DFT results

K₂ClF (P4/mmm) by DFT-LDA => softest optical mode frequency at q = 0 (negative if unstable) -81.39 cm⁻¹
B₆Al₂P₇As (P3m1) by PET-OMAD-S (machine-learned potential) => E_form -0.2 eV per atom
Cu₂Al₃ (Immm), uniaxial [100] strain of +1.6%, laterally clamped by GGA-PBEsol => average nearest-neighbour interatomic distance 2.642 angstrom, minimum first-shell coordination distance d_min of Al 2.633 angstrom, longest Al–neighbour distance in the first coordination sphere 2.867 angstrom
monoclinic ZrO₂ (P2₁/c), -3% (001) biaxial strain by vdW-DF-cx (remark: doubtful) => directionally averaged hole effective mass (harmonic mean) 2.109 m0
BaSrHfSnO₆ (P4/nmm) by GGA-PBEsol => softest optical mode frequency at q = 0 (negative if unstable) -135.6 cm⁻¹
In₂SeS (P6̄m2) by PET-OMAD-S+D3(BJ) (machine-learned potential) => elastic stiffness c44 13.36 GPa, Poisson's ratio (Voigt–Reuss–Hill average) 0.294
Cu (Fm-3m) by GGA-PBEsol => near-Fermi-level density of states (DOS, window half-width ≈ 0.2 eV) 0.310 states/eV per atom, average vF 10.70 10⁵ m/s, elastic stiffness c11 201.4 GPa, elastic stiffness c12 154.6 GPa, elastic stiffness c44 91.16 GPa [experiment: C11 168.4 GPa (single crystal, 300 K), C12 122 GPa (cubic, 298 K), C44 75.3 GPa (fcc)]
Bi₂Os₂O₇ pyrochlore, +1.5% (001) biaxial strain by r²SCAN (remark: doubtful) => minimum first-shell coordination distance d_min of Os 2.008 angstrom
HfZrNi2Sn2 (R3m) by SCAN => directionally averaged hole effective mass (harmonic mean) 0.524 m0
In₂CO (P4/mmm) by GGA-PBEsol => calculated band gap Eg 0.0 eV
La₂NAs (P3m1) by GGA-PBEsol => average volume per atom 28 Å^3/atom
TaVN₂ (Amm2), +0.8% (001) biaxial strain by GGA-PBE => near-Fermi-level density of states (DOS, window half-width ≈ 0.2 eV) 0.103 states/eV per atom, ΔE vs. the undeformed cell 2.768 meV atom⁻¹, direction-averaged in-plane stress σip (positive for tension) 5.782 GPa
FeCoNi (I4mm), -2% (100) biaxial strain by SevenNet-0 (machine-learned potential) => ΔE vs. the undeformed cell 4.253 meV atom⁻¹, direction-averaged in-plane stress σip (positive for tension) -3.409 GPa
H2PbMoO6 (R-3), on the lattice of H2SnMoO6 by GGA-PBE => calculated band gap Eg 1.2 eV
Cd₄ZnTe₅ (R3m) by mBJ => calculated minimum direct band gap 1.828 eV [experiment: Cd0.8Zn0.2Te (alloy, F-43m): optical gap 1.57 eV (300 K, transmission cut-on energy, optical transmission)]
Ti (Fm-3m) by PW91 => elastic stiffness c44 58.60 GPa, Poisson's ratio (Voigt–Reuss–Hill average) 0.357, vL (polycrystal) 5.807 km/s, transverse wave speed cT in a polycrystalline solid 2.739 km/s, θD^el 355.1 K [experiment: Ti (P63/mmc): Poisson's ratio 0.35 (298 K), transverse speed of sound 3.11 km/s (polycrystal, 293 K), Debye temperature 420 K (compiled low-temperature limit); Ti (phase not stated): longitudinal speed of sound 6070 m/s, or 6.07 km/s (polycrystal, 293 K, isotropic, unbounded solid)]